Calculated properties

Formula	Symmetry	Case	Functional	Remark	Result	measured
AlAu3O6	C2/m	-0.5% uniaxial strain along [010]	r2SCAN meta-GGA	-	energy relative to the unstrained cell 0.294 meV/atom; uniaxial stress, positive in tension -1.193 GPa	-
W2Sn3Se10	C2/m	-	r²SCAN+rVV10	-	volume 24.7 Å³ per atom	-
InN	No. 160	-	GFN1-xTB (tight binding)	-	volume 17.4 Å³ per atom	InN (P63mc): volume 15.39 Å³/atom (diffraction)
RuAl5Cu2	P-6m2	-	PET-OMat-S (machine-learned potential)	-	volume 14.7 Å³ per atom	-
Au$_5$Ni	No. 12	-	GGA-PBEsol	-	calculated band gap 0.00 eV	-
ordered SrAl$_{1.5}$Ga$_{0.5}$Se$_4$	No. 6	-	HSE06 hybrid DFT	-	volume 27.3 Å³ per atom	-
C$_{14}$H$_6$Mn$_2$O$_6$	No. 2	under 3 GPa	r²SCAN+rVV10	doubtful	mean electron effective mass 5.35 electron masses	-
ZrPbO$_3$	No. 167	applied [1$\bar{1}$00]–[0001] shear of +4.5%	r2SCAN meta-GGA	-	mean electron effective mass 0.35 electron masses	-
CuPd$_2$Sc$_3$	No. 164	-	GGA-PBEsol	-	elastic constant C33 180.7 GPa; elastic constant C44 35.41 GPa; Poisson's ratio (Hill average) 0.347; longitudinal speed of sound in a polycrystal 5.029 km/s; transverse speed of sound in a polycrystal 2.432 km/s; elastic Debye temperature 315.4 K	-
Ga$_2$Se$_2$Te	No. 109	ε$_{biax}$ = +0.75% in the (001) plane	r2SCAN meta-GGA	doubtful	hole mass (harmonic mean over directions) 0.502 m_e	-
ordered AlP$_{0.6}$As$_{0.4}$	No. 5	-	GGA-PBEsol	-	volume 21.4 Å³ per atom	-
B$_6$PAs$_3$Sb$_2$	No. 156	-	GGA-PBEsol	without LO-TO splitting	highest zone-center phonon frequency 750 cm⁻¹	-
NiCoHf$_2$Si$_2$Ge$_2$	No. 1	P1-ordered, unlike-pair fraction 50%	r2SCAN meta-GGA	-	volume 14.5 Å³ per atom	-
CuAgCs$_2$Br$_6$	No. 139	-	r2SCAN meta-GGA	-	formation energy -1.22 eV per atom	-
ilmenite-type SnZnO$_3$	No. 148	-0.5% uniaxial deformation along [0001]	PBE0@PBE	-	calculated band gap 4.04 eV	unstrained SnZnO3 (R-3): band gap 3.7 eV (powder, optical absorption)
KNiRhCl6	P312	-	DFT-LDA	-	calculated band gap 1.01 eV	-
Cu$_2$Mg$_2$Ba$_3$As$_4$	No. 164	-	GGA-PBEsol	-	elastic constant C33 91.91 GPa; elastic constant C44 38.25 GPa; Poisson's ratio (Hill average) 0.226; longitudinal speed of sound in a polycrystal 4.400 km/s; transverse speed of sound in a polycrystal 2.618 km/s; elastic Debye temperature 294.6 K	-
Mg2Mn2S3Te	Cm	spins parallel	GGA-PBEsol	-	volume 24.2 Å³ per atom	-
PtSn$_2$S$_6$	No. 164	-	rev-vdW-DF2	-	volume 21.4 Å³ per atom	-
GaRhIrSc$_3$	No. 139	-	r2SCAN meta-GGA	-	formation energy -0.98 eV per atom	-
AlCuIr	No. 74	-	r2SCAN meta-GGA	doubtful: it includes the strain energy of another functional's geometry	formation energy -0.22 eV per atom	-
ordered Pt$_2$CdIn$_{0.5}$Ga$_{0.5}$	No. 123	-	r2SCAN meta-GGA	-	density 14.82 g/cm³; mean distance to the nearest neighbour 2.774 Å; lattice constant a 2.974 Å; lattice constant c 30.15 Å; mean distance from the Cd site to its 12 nearest neighbours 2.944 Å	-
Sn$_2$Ni$_2$VY	No. 160	-	DFT-LDA	-	calculated smallest direct gap 0.731 eV	-
Rb2Al2BiAsH2	Pm, monoclinic	-	GGA-PBEsol	-	mean electron effective mass 0.12 electron masses	-
C$_6$H$_{14}$O$_5$	No. 5	under 6 GPa	PET-OMat-S+D3(BJ) (machine-learned potential)	without LO-TO splitting	highest zone-center phonon frequency 3079 cm⁻¹	-
FeMnNi$_2$	No. 25	-	vdW-DF-cx	doubtful: it includes the strain energy of another functional's geometry	energy relative to the Pmmm order 59.04 meV/atom	-
LiSr2AgO4	P4/mmm	-	vdW-DF2	-	elastic constant C13 26.90 GPa; elastic constant C33 151.3 GPa; elastic constant C44 31.18 GPa; Poisson's ratio (Hill average) 0.297; longitudinal speed of sound in a polycrystal 5.223 km/s; transverse speed of sound in a polycrystal 2.809 km/s	-
Ir3CuAl4	I4/mmm	I4/mmm order with 42% unlike pairs	GGA-PBEsol	doubtful	energy relative to the P4/mmm order 6.888 meV/atom	-
C$_{32}$H$_{22}$Br$_2$O$_2$	No. 2	under 2 GPa	SCAN	-	calculated band gap 2.74 eV	-
C3H7NO2S	P212121	-	MACE-MPA-0+D3(BJ) (machine-learned potential)	-	volume 9.6 Å³ per atom	volume 9.40 Å³/atom (30 K, diffraction)
In2HfBr2I4	C2/m	+1.5% biaxial strain in the (100) plane	MACE-MPA-0 (machine-learned potential)	-	energy relative to the unstrained cell 0.789 meV/atom; mean in-plane stress, positive in tension 0.183 GPa	-
AlGa$_6$La	No. 123	+2% uniaxial deformation along [110]	r2SCAN meta-GGA	doubtful	density of states within about 0.2 eV of the Fermi level 0.350 states/eV per atom; energy relative to the unstrained cell -0.807 meV/atom	-